Computed values

We ran r2SCAN shifted to the HSE06 gap on LiBS₃ [Pnma] and found that its refractive index at long wavelengths is 2.29, its electronic permittivity is 5.24, its refractive index at 589 nm is 2.38, its birefringence at long wavelengths is 0.159, its birefringence at 589 nm is 0.169 and its onset of direct absorption at 1 per μm is 2.93 eV.

When C₁₅H₁₂Cl₂O₂ [P1̄] is calculated with r2SCAN+rVV10 shifted to the HSE06 gap, the refractive index at long wavelengths is 1.78, the electronic permittivity is 3.16, the refractive index at 589 nm is 1.82, the birefringence at long wavelengths is 0.362, the birefringence at 589 nm is 0.406 and the Abbe number is 25.

When K2NaBiBr6 [P21/c] is calculated with r2SCAN+rVV10 shifted to the HSE06 gap, the refractive index at long wavelengths is 1.93, the electronic permittivity is 3.74, the refractive index at 589 nm is 2.01, the birefringence at long wavelengths is 0.010, the birefringence at 589 nm is 0.010 and the Abbe number is 16.

When Cs₂PbFeCl₆ [Immm] is calculated with r2SCAN+U+rVV10 shifted to the HSE06 gap, the refractive index at long wavelengths is 1.87, the electronic permittivity is 3.49, the refractive index at 589 nm is 1.92, the Abbe number is 23, the onset of direct absorption at 1 per μm is 3.90 eV and the calculated onset above band gap is 0.32 eV.

When CaSO₄·2H₂O [C2/c] is calculated with r2SCAN+rVV10 shifted to the HSE06 gap, the refractive index at long wavelengths is 1.56, the electronic permittivity is 2.42, the refractive index at 589 nm is 1.57, the birefringence at long wavelengths is 0.012, the birefringence at 589 nm is 0.011 and the Abbe number is 84. In the lab, it shows a refractive index of 1.52 (gypsum, at 589 nm, mean index) and a size of the birefringence of 0.009 (gypsum, approximate value).

We ran r2SCAN+rVV10 shifted to the HSE06 gap on Hg2AsCl2 [C2/m] and found that its refractive index at long wavelengths is 2.52, its electronic permittivity is 6.34, its refractive index at 589 nm is 2.75, its birefringence at long wavelengths is 0.183, its birefringence at 589 nm is 0.259 and its onset of direct absorption at 1 per μm is 2.68 eV.

When Cs₂RbCa₂Cl₇ [I4/mmm] is calculated with r2SCAN+rVV10 shifted to the HSE06 gap, the refractive index at long wavelengths is 1.62, the electronic permittivity is 2.63, the refractive index at 589 nm is 1.64, the birefringence at long wavelengths is 0.005, the birefringence at 589 nm is 0.005 and the Abbe number is 47.

We ran r2SCAN+rVV10 shifted to the HSE06 gap on C₆H₆N₄ [P2₁/c] and found that its refractive index at long wavelengths is 1.79, its electronic permittivity is 3.20, its refractive index at 589 nm is 1.83, its birefringence at long wavelengths is 0.429, its birefringence at 589 nm is 0.477 and its Abbe number is 23.

When LiSH·H₂O [C2/m] is calculated with r2SCAN+rVV10 shifted to the HSE06 gap, the refractive index at long wavelengths is 1.70, the electronic permittivity is 2.90, the refractive index at 589 nm is 1.73, the birefringence at long wavelengths is 0.052, the birefringence at 589 nm is 0.056 and the Abbe number is 34.

We ran r2SCAN shifted to the HSE06 gap on Al2O3 [C2/c] and found that its refractive index at long wavelengths is 1.58, its electronic permittivity is 2.49, its refractive index at 589 nm is 1.59, its birefringence at long wavelengths is 0.026, its birefringence at 589 nm is 0.026 and its Abbe number is 76. In the lab, Al2O3 (corundum, R-3c) shows a size of the birefringence of 0.008 (ruby and sapphire varieties). In the lab, Al2O3 (phase not stated) shows a refractive index of 1.76 (mean index) and an electronic permittivity of 3.13 (square of refractive index).

We ran r2SCAN shifted to the HSE06 gap on CaTiO₃ [R3̄c] and found that its refractive index at long wavelengths is 2.23, its electronic permittivity is 4.95, its refractive index at 589 nm is 2.31, its birefringence at long wavelengths is 0.025, its birefringence at 589 nm is 0.022 and its Abbe number is 19. In experiments on CaTiO3 (Pnma), the electronic permittivity is 5.7 (single crystal, infrared reflectivity fit). In experiments on CaTiO3 (perovskite, optically isometric), the refractive index is 2.38 (at 589 nm, stabilised by a few per cent calcium aluminate in solid solution). In experiments on CaTiO3 (perovskite, orthorhombic, Pnma), the size of the birefringence is 0.002 (single crystal, at 589 nm).

We ran r2SCAN shifted to the HSE06 gap on Li4TcH5 [I4/m] and found that its refractive index at long wavelengths is 2.29, its electronic permittivity is 5.27, its refractive index at 589 nm is 2.49, its birefringence at long wavelengths is 0.075, its birefringence at 589 nm is 0.065 and its onset of direct absorption at 1 per μm is 2.41 eV.

We ran r2SCAN shifted to the HSE06 gap on Zr₂ON₂ [Cc] and found that its refractive index at long wavelengths is 2.62, its electronic permittivity is 6.86, its refractive index at 589 nm is 2.77, its birefringence at long wavelengths is 0.179, its birefringence at 589 nm is 0.218 and its Abbe number is 13.

When YPdF₆ [P1̄] is calculated with r2SCAN shifted to the HSE06 gap, the refractive index at long wavelengths is 1.62, the electronic permittivity is 2.62, the refractive index at 589 nm is 1.65, the birefringence at long wavelengths is 0.052, the birefringence at 589 nm is 0.056 and the Abbe number is 21.

When La₂TeF₄ [R3̄m] is calculated with r2SCAN shifted to the HSE06 gap, the refractive index at long wavelengths is 2.14, the electronic permittivity is 4.59, the refractive index at 589 nm is 2.25, the birefringence at long wavelengths is 0.056, the birefringence at 589 nm is 0.053 and the Abbe number is 14.

When ZrS [I4₁md] is calculated with r2SCAN shifted to the HSE06 gap, the refractive index at long wavelengths is 5.25, the electronic permittivity is 27.5, the refractive index at 589 nm is 3.28, the birefringence at long wavelengths is 0.869, the birefringence at 589 nm is 0.663 and the onset of direct absorption at 1 per μm is 0.45 eV.

When K₂AgCaCl₅ [Cmc2₁] is calculated with r2SCAN+rVV10 shifted to the HSE06 gap, the refractive index at long wavelengths is 1.69, the electronic permittivity is 2.86, the refractive index at 589 nm is 1.71, the birefringence at long wavelengths is 0.004, the birefringence at 589 nm is 0.005 and the Abbe number is 43.

When Li₂PuF₆ [P3̄1m] is calculated with r2SCAN shifted to the HSE06 gap, the refractive index at long wavelengths is 1.54, the electronic permittivity is 2.37, the refractive index at 589 nm is 1.55, the birefringence at long wavelengths is 0.035, the birefringence at 589 nm is 0.037 and the Abbe number is 64.

We ran r2SCAN+rVV10 shifted to the HSE06 gap on Na₂BiSnBr₈ [P2/m] and found that its refractive index at long wavelengths is 2.63, its electronic permittivity is 6.92, its refractive index at 589 nm is 2.16, its birefringence at long wavelengths is 1.262, its birefringence at 589 nm is 0.435 and its onset of direct absorption at 1 per μm is 0.84 eV.

We ran r2SCAN shifted to the HSE06 gap on NaLi₂InCl₆ [R3] and found that its refractive index at long wavelengths is 1.73, its electronic permittivity is 2.99, its refractive index at 589 nm is 1.75, its birefringence at long wavelengths is 0.004, its birefringence at 589 nm is 0.004 and its Abbe number is 39.

When Tl₄SmDy₃S₈ [R3̄m] is calculated with r2SCAN+rVV10 shifted to the HSE06 gap, the refractive index at long wavelengths is 2.59, the electronic permittivity is 6.68, the refractive index at 589 nm is 2.76, the birefringence at long wavelengths is 0.070, the birefringence at 589 nm is 0.088 and the onset of direct absorption at 1 per μm is 3.19 eV.

We ran r2SCAN+rVV10 shifted to the HSE06 gap on RbTl₂ZnBr₅ [I4/mcm] and found that its refractive index at long wavelengths is 2.04, its electronic permittivity is 4.17, its refractive index at 589 nm is 2.12, its birefringence at long wavelengths is 0.033, its birefringence at 589 nm is 0.043 and its Abbe number is 18.

We ran r2SCAN shifted to the HSE06 gap on LiTlCaF6 [P42nm] and found that its refractive index at long wavelengths is 1.51, its electronic permittivity is 2.28, its refractive index at 589 nm is 1.52, its birefringence at long wavelengths is 0.037, its birefringence at 589 nm is 0.038 and its Abbe number is 53.

We ran r2SCAN+rVV10 shifted to the HSE06 gap on Cs₂RbMgBr₅ [Immm] and found that its refractive index at long wavelengths is 1.69, its electronic permittivity is 2.85, its refractive index at 589 nm is 1.72, its birefringence at long wavelengths is 0.020, its birefringence at 589 nm is 0.022 and its Abbe number is 37.

We ran r2SCAN shifted to the HSE06 gap on KAmO₃ [Pm3̄m] and found that its refractive index at long wavelengths is 2.36, its electronic permittivity is 5.58, its refractive index at 589 nm is 2.57, its onset of direct absorption at 1 per μm is 2.63 eV, its calculated onset above band gap is 0.11 eV and its onset of direct absorption at 10 per μm is 2.77 eV.

We ran r2SCAN shifted to the HSE06 gap on CdSnGeO₅ [C2/c] and found that its refractive index at long wavelengths is 1.88, its electronic permittivity is 3.52, its refractive index at 589 nm is 1.91, its birefringence at long wavelengths is 0.045, its birefringence at 589 nm is 0.046 and its Abbe number is 34.

When ordered inverse spinel Mn₂TiO₄ is calculated with r2SCAN+U shifted to the HSE06 gap, the refractive index at long wavelengths is 2.15, the electronic permittivity is 4.61, the refractive index at 589 nm is 2.25, the birefringence at long wavelengths is 0.018, the birefringence at 589 nm is 0.024 and the Abbe number is 13.

When RbLiFe₂I₈ [P3̄] is calculated with r2SCAN+U+rVV10 shifted to the HSE06 gap, the refractive index at long wavelengths is 2.17, the electronic permittivity is 4.70, the refractive index at 589 nm is 2.52, the birefringence at long wavelengths is 0.017, the birefringence at 589 nm is 0.028 and the onset of direct absorption at 1 per μm is 2.32 eV.

When NaCaPuBr₆ [P3̄1c] is calculated with r2SCAN+rVV10 shifted to the HSE06 gap, the refractive index at long wavelengths is 1.73, the electronic permittivity is 2.98, the refractive index at 589 nm is 1.75, the birefringence at long wavelengths is 0.027, the birefringence at 589 nm is 0.030 and the Abbe number is 42.

We ran r2SCAN shifted to the HSE06 gap on GdTa3O9 [C2/m] and found that its refractive index at long wavelengths is 2.19, its electronic permittivity is 4.80, its refractive index at 589 nm is 2.24, its birefringence at long wavelengths is 0.102, its birefringence at 589 nm is 0.117 and its Abbe number is 31.

We ran r2SCAN+U shifted to the HSE06 gap on MnSn₂F₁₁ [C2] and found that its refractive index at long wavelengths is 1.55, its electronic permittivity is 2.41, its refractive index at 589 nm is 1.58, its birefringence at long wavelengths is 0.060, its birefringence at 589 nm is 0.068 and its Abbe number is 27.

When Li₂MnI₄ [I4̄2m] is calculated with r2SCAN+U+rVV10 shifted to the HSE06 gap, the refractive index at long wavelengths is 1.89, the electronic permittivity is 3.58, the refractive index at 589 nm is 1.94, the birefringence at long wavelengths is 0.040, the birefringence at 589 nm is 0.043 and the Abbe number is 24.